Simulation summary

| Formula | Symmetry | System | Theory | Result |
|---|---|---|---|---|
| SnAl4Sb2Te | I-42m, #121 | (211) slab | r2SCAN+rVV10 | surface energy 0.8 J/m2 |
| Nb2N3 | Pnma, #62 | - | revTPSS | net magnetic moment 0.0 μB/atom |
| normal spinel zinc orthostannate | - | - | DFT-r2SCAN | volume 12 Å³/atom |
| V15AsP64 | C2, #5 | - | DFT-r2SCAN | bulk modulus 78 GPa |
| Ti3C | Immm | pH: 1 | a Pourbaix diagram (r2SCAN, with tabulated energies of ions and oxides) | driving force to decompose in water at pH 1 and 0.3 V 3.82 eV per atom; share of its atoms other than O and H that dissolve or leave as gas at pH 1 and 0.3 V 100 %; volume of the solids with oxygen that it turns into at pH 1 and 0.3 V, over its own 0.0 |
| Bi8ZrSi7O28 | Cm | - | r2SCANh | calculated band gap 3.4 eV |
| ScSbS3 | P21/m | - | HSE06+D3 | formation energy -1.2 eV/atom |
| Zn2HgSe3 | Cc, #9 | (010) slab | DFT-r2SCAN | ionization energy 5.8 eV |
| Ga2TeS2 | Cc | - | DFT-r2SCAN | calculated band gap 0.9 eV |
| Fe2Re3Si3 | P63/mcm, #193 | (0001) slab | DFT-r2SCAN | work function 4.3 eV |
| Al2Ga2Sr | I4/mmm, #139 | (112) slab | DFT-r2SCAN | surface energy 0.8 J/m2 |
| Zr3Sc2N4 | C2/m, #12 | - | r2SCAN+rVV10 | net magnetic moment 0.0 μB/atom |
| CaV2O6 | C2/m | - | the study of doping limits (r2SCAN, against HSE06's band edges) | n-type doping limit below the conduction-band bottom 0.44 eV; p-type doping limit above the valence-band top 1.96 eV |
| Ir3OsLu2 | P63/mmc, #194 | - | r2SCAN, from the Fermi surface | mean plasma frequency 3.65 eV |
| ZnTb4Si3 | Pmc21, #26 | no spin | DFT-r2SCAN | formation energy -0.8 eV/atom |
| TiSBr | Pmmn, #59 | - | r2SCAN+rVV10 | largest atomic moment 0.51 μB; magnetisation 0.00 T; size of the spin polarisation at Fermi level 0.00 %; lead of parallel spins over the best other order -12 meV per magnetic atom |